DFT results

Within r2SCAN, PdAlTe4 (space group C2/m) (-0.8% biaxial strain in the (001) plane) is found to have a lattice parameter a of 12.77 angstrom, a b of 4.041 angstrom, a c lattice constant of 6.978 angstrom, a theoretical density of 6.774 g/cm^3, an average nearest-neighbor distance of 2.720 angstrom and a shortest Te–X distance (X in the first shell) of 2.689 angstrom. ScAgGa (space group P-6m2) (-0.75% uniaxial strain along [1-100]) was studied in r2SCAN, where its lattice parameter a equals 4.442 angstrom, its c lattice constant equals 3.203 angstrom, its theoretical density equals 6.719 g/cm^3, its average nearest-neighbor distance equals 2.715 angstrom, its shortest Ga–X distance (X in the first shell) equals 2.565 angstrom and its maximum first-shell bond length around gallium equals 2.574 angstrom. Within HSE06, the sodium gallium arsenide NaGaAs (space group C2/m) (-1% biaxial strain in the (001) plane) is found to have a lattice parameter a of 9.667 angstrom, a b of 3.970 angstrom, a c lattice constant of 7.347 angstrom, a theoretical density of 4.005 g/cm^3, an average nearest-neighbor distance of 2.646 angstrom and a shortest As–X distance (X in the first shell) of 2.517 angstrom. Within r2SCAN, orthorhombic lanthanum yttriate (space group Pnma) (at 3 GPa) is found to have a lattice parameter a of 6.059 angstrom, a b of 8.448 angstrom, a c lattice constant of 5.851 angstrom, a theoretical density of 6.118 g/cm^3, an average nearest-neighbor distance of 2.262 angstrom and a shortest La–X distance (X in the first shell) of 2.353 angstrom. When LaYO3 (orthorhombic perovskite, Pnma) is measured, a = 5.89, b = 6.086, c = 8.511 Å (Pbnm setting, on the paper's own axes). Within r2SCAN, the hafnium tantalum gallium carbide HfTaGaC (space group P-3m1) is found to have a lattice parameter a of 3.194 angstrom, a c lattice constant of 13.71 angstrom, a theoretical density of 12.10 g/cm^3, an average nearest-neighbor distance of 2.371 angstrom, a shortest Hf–X distance (X in the first shell) of 2.239 angstrom and a maximum first-shell bond length around hafnium of 2.239 angstrom. Within r2SCAN, ordered GaP0.5As0.25Sb0.25 (space group P3m1) is found to have a lattice parameter a of 4.001 angstrom, a c lattice constant of 13.22 angstrom, a theoretical density of 4.869 g/cm^3 and an average nearest-neighbor distance of 2.420 angstrom. Within r2SCAN, copper indium ditelluride (space group I-42d) is found to have a lattice parameter a of 6.233 angstrom, a c lattice constant of 12.49 angstrom, a theoretical density of 5.936 g/cm^3 and an average nearest-neighbor distance of 2.646 angstrom. When it is measured, a = 6.167 Å (chalcopyrite) and the density is 6.1 g/cm³ (chalcopyrite). intermetallic NiAgIn2 (space group P-3m1) was studied in r2SCAN, where its lattice parameter a equals 4.196 angstrom, its c lattice constant equals 5.235 angstrom, its theoretical density equals 8.244 g/cm^3, its average nearest-neighbor distance equals 2.626 angstrom and its average distance from Ag to its 8 nearest neighbors equals 2.823 angstrom. Sb4Se3 (space group Pnma) (at 1 GPa) was studied in r²SCAN+D3(BJ), where its lattice parameter a equals 9.428 angstrom, its b equals 8.432 angstrom, its c lattice constant equals 10.76 angstrom, its theoretical density equals 5.622 g/cm^3, its average nearest-neighbor distance equals 2.583 angstrom and its shortest Sb–X distance (X in the first shell) equals 2.559 angstrom. Within HSE06+D3, monobromosilane (space group Cmc2_1) (at 1 GPa) is found to have a lattice parameter a of 6.976 angstrom, a b of 5.567 angstrom, a c lattice constant of 8.379 angstrom, a theoretical density of 2.266 g/cm^3, an average nearest-neighbor distance of 1.625 angstrom and a shortest Br–X distance (X in the first shell) of 2.240 angstrom. Within r2SCAN, Pb5S5SeSn (space group P3m1) is found to have a lattice parameter a of 4.229 angstrom, a c lattice constant of 20.74 angstrom, a theoretical density of 7.208 g/cm^3, an average nearest-neighbor distance of 2.968 angstrom, a shortest Se–X distance (X in the first shell) of 3.017 angstrom and a maximum first-shell bond length around selenium of 3.055 angstrom. Within r2SCAN, the magnesium iron fluoride MgFeF6 (space group R-3) (+0.8% biaxial strain in the (0001) plane) (remark: doubtful: two programs disagree under PBEsol) is found to have a lattice parameter a of 5.070 angstrom and a c lattice constant of 13.17 angstrom. the mercury chloride HgCl3 (space group C2) was studied in PBEsol (remark: doubtful), where its lattice parameter a equals 11.05 angstrom, its b equals 6.353 angstrom, its c lattice constant equals 8.137 angstrom and its lattice angle β of the conventional cell equals 118.3 deg. moganite (silicon(IV) oxide) (+1% biaxial strain in the (010) plane) was studied in r2SCAN, where its lattice parameter a equals 13.93 angstrom, its b equals 4.870 angstrom, its c lattice constant equals 8.799 angstrom, its theoretical density equals 2.575 g/cm^3, its average nearest-neighbor distance equals 1.612 angstrom and its shortest O–X distance (X in the first shell) equals 1.612 angstrom. In the lab, unstrained SiO2 (phase not stated) shows a density of 2.65 g/cm³ (crystalline). Within r2SCAN, intermetallic ZrIr2Zn (space group P4/mmm) is found to have a lattice parameter a of 4.170 angstrom, a c lattice constant of 3.566 angstrom, a theoretical density of 14.49 g/cm^3 and an average nearest-neighbor distance of 2.744 angstrom. Within r2SCAN, ordered PtS0.5Se0.5 (space group P-4m2) is found to have a lattice parameter a of 3.580 angstrom, a c lattice constant of 6.278 angstrom, a theoretical density of 10.34 g/cm^3 and an average nearest-neighbor distance of 2.361 angstrom. Within r2SCAN, Ti2MoAu (space group Fm-3m) is found to have a lattice parameter a of 6.349 angstrom, a theoretical density of 10.09 g/cm^3 and an average nearest-neighbor distance of 2.749 angstrom. Within r²SCAN+D3(BJ), elemental fluorine (space group C2/m) (remark: doubtful) is found to have a lattice parameter a of 5.278 angstrom, a b of 3.101 angstrom, a c lattice constant of 3.921 angstrom, a theoretical density of 2.217 g/cm^3, an average nearest-neighbor distance of 1.399 angstrom and a shortest F–X distance (X in the first shell) of 1.399 angstrom. As measured, F2 (solid) has a density of 1.9 g/cm³. Within r2SCAN, alpha-dimagnesium tricarbide is found to have a lattice parameter a of 5.263 angstrom, a b of 6.402 angstrom, a c lattice constant of 3.717 angstrom, a theoretical density of 2.244 g/cm^3, an average nearest-neighbor distance of 1.671 angstrom and an average distance from Mg to its 5 nearest neighbors of 2.282 angstrom. In the lab, it shows a = 5.279 Å (powder X-ray diffraction, on the paper's own axes) and a density of 2.204 g/cm³ (X-ray). Mn2RuAl3 (space group P4/mmm) was studied in r2SCAN, where its lattice parameter a equals 3.053 angstrom, its c lattice constant equals 8.731 angstrom, its theoretical density equals 5.956 g/cm^3, its average nearest-neighbor distance equals 2.574 angstrom and its average distance from Al to its 8 nearest neighbors equals 2.604 angstrom. GeMn2PrSi (space group Cmcm) was studied in PBEsol (remark: doubtful: the run may have ended in a false, metastable or unconverged electronic or spin state), where its lattice parameter a equals 5.547 angstrom, its c lattice constant equals 5.543 angstrom, its theoretical density equals 7.309 g/cm^3 and its average nearest-neighbor distance equals 2.487 angstrom. Within PBEsol, ferroelectric sodium nitrite is found to have a lattice parameter a of 3.547 angstrom, a b of 5.418 angstrom, a c lattice constant of 5.522 angstrom, a theoretical density of 2.159 g/cm^3, an average nearest-neighbor distance of 1.566 angstrom and a shortest O–X distance (X in the first shell) of 1.267 angstrom. Measurements on NaNO2 (Imm2) find a = 3.665, b = 5.358, c = 5.67 Å (diffraction, on the paper's own axes) and a density of 2.17 g/cm³ (293 K, from specific gravity). indium orthoarsenate (space group Cmcm) was studied in HSE06, where its lattice parameter a equals 5.574 angstrom, its b equals 8.291 angstrom, its c lattice constant equals 6.882 angstrom, its theoretical density equals 5.299 g/cm^3 and its average nearest-neighbor distance equals 1.746 angstrom. intermetallic MoPt2Au2 (space group P-3m1) (+2% uniaxial strain along [1-100]) was studied in r2SCAN, where its lattice parameter a equals 2.844 angstrom, its c lattice constant equals 11.82 angstrom, its theoretical density equals 17.94 g/cm^3, its average nearest-neighbor distance equals 2.741 angstrom, its shortest Au–X distance (X in the first shell) equals 2.776 angstrom and its maximum first-shell bond length around gold equals 3.031 angstrom.